Simulation summary

When Ge$_3$Si$_5$ (space group No. 121) is calculated with r²SCAN, the calculated maximum gap around the Fermi energy is 0.697 eV and the calculated highest occupied to lowest unoccupied eigenvalue gap is 0.697 eV.

When AlInPSb (space group No. 25) is calculated with HSE, the calculated maximum gap around the Fermi energy is 0.850 eV and the calculated highest occupied to lowest unoccupied eigenvalue gap is 0.850 eV.

We ran GAM on S-site P (next to 3 Hg and 1 Mg) in Hg$_2$MgS$_3$ (space group No. 36) (sublattice concentration 1/18) and found that its calculated maximum gap around the Fermi energy is 0.928 eV and its calculated highest occupied to lowest unoccupied eigenvalue gap is 0.000 eV.

We ran rVV10 on the neutral C vacancy in AgNCO (space group No. 11) (32-atom simulation cell) (remark: doubtful: it relaxed to a cell whose proportions differ from the given one's by over 8%) and found that its calculated maximum gap around the Fermi energy is 1.112 eV and its calculated highest occupied to lowest unoccupied eigenvalue gap is 0.366 eV.

When HfO2 (monoclinic, P21/c) is measured, the band gap is 5.7 eV. We ran HSE on tetragonal hafnia and found that its calculated maximum gap around the Fermi energy is 6.337 eV and its calculated highest occupied to lowest unoccupied eigenvalue gap is 6.337 eV.

We ran r²SCAN on Si-site Cd in pyrite-type SiN$_2$ (12.5% Cd-doped) (remark: doubtful: the cells may be in different spin or electronic states, so their differences needn't come from the stated change) and found that its calculated maximum gap around the Fermi energy is 4.180 eV and its calculated highest occupied to lowest unoccupied eigenvalue gap is 0.000 eV.

Measurements on undoped Cu2CdGeSe4 (I-42m) find a band gap of 1.29 eV (300 K). When Se-site As in stannite copper cadmium germanium selenide (sublattice concentration 1/16) is calculated with HSE, the calculated maximum gap around the Fermi energy is 0.607 eV and the calculated highest occupied to lowest unoccupied eigenvalue gap is 0.000 eV.

When GaSe (P-6m2) is measured, the band gap is 2.1 eV (layered bulk, photoluminescence). We ran HSE06+D3(BJ) on epsilon-gallium selenide and found that its calculated maximum gap around the Fermi energy is 1.693 eV and its calculated highest occupied to lowest unoccupied eigenvalue gap is 1.693 eV.

We ran HSE on Hg$_2$AgBS$_4$ (space group No. 31) and found that its calculated maximum gap around the Fermi energy is 1.646 eV and its calculated highest occupied to lowest unoccupied eigenvalue gap is 1.646 eV.

When Ga-site Mg (site 1 of 2) in Al$_2$Ga$_2$InSb$_5$ (space group No. 8) (sublattice concentration 1/6) is calculated with HSE, the calculated maximum gap around the Fermi energy is 1.173 eV and the calculated highest occupied to lowest unoccupied eigenvalue gap is 0.000 eV.

When undoped HfS3 (ZrSe3 type, P21/m) is measured, the optical gap is 2.8 eV (optical absorption). We ran HSE06+D3(BJ) on S-site Ga (site 2 of 3) in hafnium trisulfide (space group No. 11) (sublattice concentration 1/24) and found that its calculated maximum gap around the Fermi energy is 0.655 eV and its calculated highest occupied to lowest unoccupied eigenvalue gap is 0.000 eV.

We ran GGA-PBEsol on Ba-site La in CaBa$_2$S$_3$ (space group No. 164) (25% La-doped) and found that its calculated maximum gap around the Fermi energy is 1.437 eV and its calculated highest occupied to lowest unoccupied eigenvalue gap is 0.000 eV.

We ran HSE on Cu-site Co in wurtz-stannite HgCu$_2$SiSe$_4$ (sublattice concentration 1/8) (remark: doubtful) and found that its calculated maximum gap around the Fermi energy is 0.636 eV.

We ran HSE on Cl-site F in Cu$_2$Te$_2$O$_5$Cl$_2$ (space group No. 81) (sublattice concentration 1/8) (remark: not the ground state) and found that its calculated maximum gap around the Fermi energy is 3.103 eV, its calculated highest occupied to lowest unoccupied eigenvalue gap is 3.103 eV, its M$_{tot}$ per cell is 8 Bohr magnetons and its largest single-site spin moment (m$_{max}$) is 0.772 Bohr magnetons.

When the neutral Be vacancy in CdBeSSe (space group No. 156) (36-atom simulation cell) is calculated with MS-PBEl, the calculated maximum gap around the Fermi energy is 1.772 eV and the calculated highest occupied to lowest unoccupied eigenvalue gap is 0.000 eV.

We ran HSE on Se substituting for P in Ca3BPO3 (space group P63/mmc) (1 in 6) and found that its calculated maximum gap around the Fermi energy is 2.909 eV and its calculated highest occupied to lowest unoccupied eigenvalue gap is 0.000 eV.